DFT results

Ga2SeS (space group P63mc), -0.5% biaxial strain in the (0001) plane by r²SCAN+D3(BJ) -> volume 23 Å³/atom
Mo by r2SCAN -> density of states within about 0.2 eV of the Fermi level 0.561 states/eV per atom, mean Fermi velocity 8.299 10⁵ m/s, shear modulus (Hill average) 123.7 GPa, Young's modulus (Hill average) 322.1 GPa, elastic constant C11 489.4 GPa, elastic constant C12 163.0 GPa; vs lab value: shear modulus = 125.6 GPa (bcc, polycrystal, 298 K), Young's modulus = 324 GPa (wire), C11 = 460 GPa (single crystal, 293 K, ultrasonic), C12 = 158 GPa (single crystal, 300 K)
defect chalcopyrite CdIn$_{2}$Te$_{4}$, uniaxial strain ∥ [001]: +1.6% by r2SCAN -> hole mass (harmonic mean over directions) 0.258 m_e, energy relative to the unstrained cell 0.669 meV/atom, uniaxial stress, positive in tension 0.376 GPa
orthorhombic Ba$_{4}$Ti$_{2}$PtO$_{10}$ (space group Cmce), uniaxial strain ∥ [010]: +2% by PBEsol -> volume 15 Å³/atom; vs lab value: unstrained Ba4Ti2PtO10 (Cmce): volume = 14.81 Å³/atom (diffraction)
ZrNbO4 (space group P4/mmm), +0.8% uniaxial strain along [001] by PBE -> volume 11 Å³/atom
monoclinic Li$_{2}$TaNbO$_{6}$ (space group C2/c) by MACE-MPA-0 (machine-learned potential) -> highest zone-centre vibration of the computed cell 726.0 cm⁻¹, energy relative to the C2 order 0.001 meV/atom
GaS, 2D form, uniaxially strained in-plane by -0.5%, normal to a shortest lattice vector by HSE06@PBE -> ionization energy 6.8 eV
Rh3ScC (space group Pm-3m, No. 221), at the lattice parameters of ErRh3C by SevenNet-l3i5 (machine-learned potential) (remark: without LO-TO splitting) -> highest zone-center phonon frequency 277 cm-1
tetragonal ordered InP$_{0.5}$As$_{0.5}$ (space group P$\bar{4}$m2), (100)-plane biaxial strain: +2%, cell clamped out of plane by LDA -> lowest optical phonon at the zone centre (negative if imaginary) 62.18 cm⁻¹
NiAs-type PtSb by MACE-MPA-0 (machine-learned potential) -> elastic constant C44 23.54 GPa, Poisson's ratio (Hill average) 0.382, longitudinal speed of sound in a polycrystal 3.631 km/s, transverse speed of sound in a polycrystal 1.589 km/s, elastic Debye temperature 192.2 K
monoclinic B$_{6}$N$_{5}$Sb (space group Cm) by PBEsol -> formation energy -0.5 eV/atom
monoclinic ordered WSe$_{1.75}$Te$_{0.25}$ (space group Cm), -1.2% (100) biaxial strain by PET-OMat-S+D3(BJ) (machine-learned potential) -> energy relative to the unstrained cell 3.852 meV/atom, mean in-plane stress, positive in tension -2.568 GPa
WSiC2 (space group P3m1) by PET-OMat-S (machine-learned potential) -> formation energy 0.2 eV/atom
orthorhombic PbGeSSe (space group Pmn2$_{1}$) by rev-vdW-DF2 -> calculated band gap 0.5 eV
MgAl (space group R-3m), +0.5% uniaxial strain along [1-100] by PET-OMat-S (machine-learned potential) -> energy relative to the unstrained cell 0.102 meV/atom, uniaxial stress, positive in tension 0.358 GPa
orthorhombic Hf$_{3}$Ti$_{2}$NbN$_{6}$ (space group Amm2) by optB88-vdW -> formation energy -1.8 eV/atom
hexagonal HgS (space group P6$_{3}$mc) by HSE06 -> calculated smallest direct gap 0.370 eV; vs lab value: HgS (P3221): band gap = 2.0 eV
monoclinic In$_{2}$GaAlP$_{4}$ (space group Cm) by revPBE -> calculated smallest direct gap 1.224 eV
CoPd3Ni2Si3 (space group I-4m2) by SevenNet-l3i5 (machine-learned potential) -> lowest optical phonon at the zone centre (negative if imaginary) -46.34 cm⁻¹
trigonal Rb$_{4}$TiPtBr$_{12}$ (space group P$\bar{3}$m1), (0001)-plane biaxial strain: +1.6%, cell clamped out of plane by PBEsol -> energy relative to the unstrained cell 1.568 meV/atom, mean in-plane stress, positive in tension 0.531 GPa
trigonal GaAlNSb (space group P3m1) by r2SCAN -> density of states within about 0.2 eV of the Fermi level 0.232 states/eV per atom
InSbSeTe2 (space group P21/m) by LDA -> lowest optical phonon at the zone centre (negative if imaginary) 46.36 cm⁻¹
monoclinic InCu$_{7}$O$_{4}$ (space group C2/m), -3% (100) biaxial strain by PBEsol -> lattice constant a 6.647 Å, lattice constant b 5.742 Å, lattice constant c 8.843 Å, density 6.256 g/cm³, mean distance to the nearest neighbour 1.879 Å, shortest distance from O to its first shell of neighbours 1.820 Å
cubic Fe (space group Im$\bar{3}$m) by PBEsol -> net magnetic moment 2.0 μB/atom; vs lab value: saturation moment per atom = 2.22 μB (from saturation magnetisation)